Rb2HgF4 (space group No. 139), 1 GPa | DFT (r2SCAN) | volume: 20.2 Å³/atom
Mg2Cu5 (space group No. 139), biaxially strained by -1.5% in the (001) plane | DFT (PBE) | volume: 13.9 Å³/atom
TeSeO6 (space group No. 51) | DFT (PBE) | volume: 13.9 Å³/atom
Ni2MnIn (space group No. 225) | DFT (PBE) | volume: 13.9 Å³/atom; vs measured: volume = 14.01 Å³/atom (diffraction)
TiSeTe (space group No. 187) | r2SCAN+rVV10 | volume: 25.1 Å³/atom
SnGeC2 (space group Cm), +0.5% biaxial strain in the (001) plane | PET-MAD-S 1.6 (machine-learned potential) | volume: 14.0 Å³/atom
Pb2ZrHfO6 (space group P4/mmm), at 9 GPa | PET-OMAD-S (machine-learned potential) | volume: 13.4 Å³/atom
ordered W0.5Mo0.5Te2 (space group No. 8), 3 GPa | PBE+D3(BJ) | volume: 23.1 Å³/atom
CrCoBr4 (space group No. 65), 4 GPa | SevenNet-l3i5 (machine-learned potential) | volume: 23.0 Å³/atom
tin(II) oxide (space group No. 31), biaxially strained by +1.2% in the (010) plane | optB86b-vdW | volume: 18.7 Å³/atom; vs measured: unstrained SnO (P4/nmm): volume = 17.48 Å³/atom (diffraction)
niobium monophosphide (space group No. 187) | rSCAN | volume: 15.9 Å³/atom
Cu2AuIn (space group No. 216), 4 GPa | PBEsol+D3(BJ) | volume: 14.4 Å³/atom